Computed values

When rhombohedral TlBiS₂ (R-3m) is calculated with DFT-PBE, the lattice parameter a is 4.159 Å and the lattice parameter c is 22.343 Å. When it is measured, a = 4.15 Å (rhombohedral, hexagonal axes).
When ferberite (FeWO₄) (P2/c) (geometry optimized at the r²SCAN+U level) is calculated with TASK, the calculated energy gap is 0.19 eV.
When zircon GdVO₄ is calculated with PBEsol, Reuss's bound at 300 K, on the crystal relaxed again in that, the K0 is 126 GPa. Measurements on it find a bulk modulus of 114.6 GPa (powder, ultrasonic measurements).
When trigonal Ba₅Nb₄O₁₅ (P-3m1) is calculated with AM05, the V/N is 14.2 Å³ per atom. As measured, Ba5Nb4O15 (P-3m1) has a volume of 14.28 Å³/atom (298 K, diffraction).